Calculated properties

α-gallium oxide in R-3c, No. 167, +2.4% isotropic strain within the (10-10) plane; PBEsol; cell volume per atom 10.0 A^3/atom; vs measured: unstrained Ga2O3 (C2/m): volume = 10.44 Å³/atom (273 K, diffraction)